CsFeLuSe₃ in P2₁/m was studied in r²SCAN+rVV10, where its Lu quadrupolar coupling constant CQ (absolute value) equals 299 MHz, its highest Lu NQR frequency equals 63.5 MHz, its EFG tensor eigenvalue Vzz for Fe equals -5.92 ×10²¹ V/m² and its EFG asymmetry (Fe) equals 0.68.

AsIrTe in P2₁3 was studied in r2SCAN, where its dE_g/dP equals -15.1 meV/GPa, its theoretical hydrostatic deformation potential of the gap (dE_g/dlnV) equals 2.29 eV and its bulk modulus under hydrostatic loading equals 152 GPa.

Within r2SCAN, La₂Pd₃Zn₅ in Ibam is found to have an occupation n_5d per La atom of 2.3, an occupied La 5d band centre relative to EF of -2.40 eV, an occupation n_4f per La atom of 0.2, an occupied La 4f band centre relative to EF of -1.85 eV, an occupation n_4d per Pd atom of 9.5 and an occupied Pd 4d band centre relative to EF of -3.28 eV.

Within r²SCAN+rVV10, C₁₃H₁₆N₂S in P-1 is found to have an elastic constant C45 of -0.3 GPa, an elastic constant C46 of 2.8 GPa and an elastic constant C56 of -0.9 GPa.

Within r2SCAN, Ca₃Ni₄Si₄ in Immm is found to have a compression modulus of 98 GPa.

Within r²SCAN+rVV10 shifted to the HSE06 gap, C₇H₁₂Cl₃NO₄S in P-1 is found to have a zero-frequency electronic refractive index of 1.67, an optical dielectric constant of 2.79, a refractive index at 589 nm of 1.69, a birefringence in the long-wavelength limit of 0.089, a Δn(589 nm) of 0.098 and an Abbe's number of 41.

DyKMo₂O₈ in Pbcn was studied in r2SCAN, where its V/N equals 15.5 Å^3/atom. In experiments on it, the volume is 15.23 Å³/atom (100 K, diffraction).

F₄NiSr in I4/mcm was studied in r²SCAN+U, where its electron density-of-states effective mass equals 2.4 m₀, its electron effective density of states (Nc) at room temperature equals 9.5e+19 cm⁻³, its energy distance to the next-lowest conduction band with the same spin orientation equals 0.13 eV, its E_CBM(opposite spin) − E_CBM equals 1.76 eV, its hole mass equals 4.3 m₀ and its valence-band density-of-states effective mass equals 6.4 m₀.

GeLa₂Pd₄Si₃ in P-4m2 was studied in r2SCAN, where its CIE 1976 lightness equals 75, its a* (CIELAB colour) equals 1, its CIE 1976 b* coordinate equals 4 and its chroma (C*ab) equals 4.

La₅S₂Se₅ in C2/m was studied in r²SCAN+rVV10, where its mean La Bader volume equals 22.2 Å^3, its mean Se Bader volume equals 34.5 Å^3 and its mean S Bader volume equals 31.7 Å^3.

Within r²SCAN+rVV10, V3WSe8 in Cm is found to have a compression modulus of 45 GPa.

Within r2SCAN, RhPdPt6 in P4/mmm is found to have an unscreened Drude plasma frequency ħω_p of 6.89 eV, a minimum unscreened plasma energy over polarizations of 6.31 eV, a plasmonic quality factor −ε1/ε2 at 633 nm of 0.89, a solar absorptance of an opaque sample of 21 %, a light transmittance τv of a 10 nm layer of 16 % and a hyperbolic window width of 0.00 eV.

Within r2SCAN, GaRh₅Sc₆ in Immm is found to have a mean Sc Bader volume of 10.4 Å^3, a mean Rh Bader volume of 23.9 Å^3 and a mean Ga Bader volume of 21.3 Å^3.

Er₃Ni₆Si₂ in Im-3m was studied in r2SCAN, where its reflectance at a wavelength of 450 nm equals 50 %, its reflectance at a wavelength of 550 nm equals 67 %, its reflectance at a wavelength of 633 nm equals 69 % and its reflectance at a wavelength of 650 nm equals 70 %.

Cr₂Cs₂O₇ in C2/c was studied in r2SCAN, where its me* along a equals 16 m₀, its electron effective mass along c equals 19 m₀ and its me*[010] equals 21 m₀.

Within r2SCAN, As₃Ba₂Pd₄Sb in P-4m2 is found to have an occupation n_5p per Sb atom of 3.5, an occupied Sb 5p band centre relative to EF of -3.33 eV, an occupation n_4s per As atom of 1.7, an occupied As 4s band centre relative to EF of -11.02 eV, an occupation n_4p per As atom of 3.9 and an occupied As 4p band centre relative to EF of -3.21 eV.

Within r2SCAN, MgNiCuGa in F-43m is found to have an average net Bader charge per Mg atom of 1.59 e, an average net Bader charge per Ni atom of -0.83 e, an average net Bader charge per Cu atom of -0.60 e and an average net Bader charge per Ga atom of -0.17 e.

Within r²SCAN with spin–orbit coupling, L21 Au₂InMn is found to have a m_orb(Mn) for M ∥ a of -0.012 μ_B.

B₄Rh₅Y₂ in Fmmm was studied in r2SCAN, where its resistivity–mean free path product along the worst axis equals 31.7 ×10⁻¹⁶ Ω m².

Ga₃Pr₅ in P4/ncc was studied in r2SCAN, where its ΔHf equals -0.54 eV/atom.

CuInScZn in F-43m was studied in r2SCAN, where its V/N equals 16.9 Å^3/atom.

Within r2SCAN, PdZnZr in Immm is found to have a DOS at the Fermi level of 0.56 per eV per atom.

Li6CdIn in Amm2 was studied in r2SCAN, where its plasma energy ħω_p equals 4.69 eV, its Fermi-surface rms average of vF equals 7.28 ×10⁵ m/s, its ρ0λ product equals 17.1 ×10⁻¹⁶ Ω m², its minimum plasma frequency equals 3.99 eV, its largest intraband plasma frequency equals 5.25 eV and its resistivity–mean free path product along the best axis equals 13.8 ×10⁻¹⁶ Ω m².

Mg₃Pd₂Rh in P4/mmm was studied in r2SCAN, where its ΔHf equals -0.67 eV/atom.